DFT results

r2SCAN gives Ba2HfZrO6 [P4/mmm] an elastic stiffness c33 of 329.1 GPa and an elastic stiffness c44 of 94.81 GPa. PBE+D3(BJ) predicts that SnAs2P2I2 [R3m, #160] has a V/N of 24.6 Å³/atom. r2SCAN gives silver orthoarsenate [P-43n, #218] (remark: without LO-TO splitting) a top zone-centre optical mode of 781 1/cm. optB88-vdW predicts that zirconium oxide [P4_2/nmc, #137] has a V/N of 11.4 Å³/atom. In experiments on it, the volume is 11.16 Å³/atom (diffraction). AM05 gives Sr2HfFeO6 [Fm-3m, #225] (ε_biax = -1.6% in the (001) plane) a calculated energy band gap of 0.00 eV. r2SCAN predicts that barium manganese arsenide [I4/mmm, #139] has a net magnetization of 0.00 μB/atom. MACE-MPA-0 (machine-learned potential) predicts that RhCo [R-3m, #166] has a V/N of 13.0 Å³/atom. PBEsol gives rutile-type zinc difluoride (under uniaxial strain of -0.8% in the [100] direction) a frequency of the lowest Γ-point optical mode (negative values denote imaginary frequencies) of 56.04 1/cm, a direction-averaged optical dielectric constant of 2.574 and a polarization-averaged long-wavelength refractive index of 1.604. Measurements on unstrained ZnF2 (rutile, P42/mnm) find a refractive index of 1.497 (single crystal).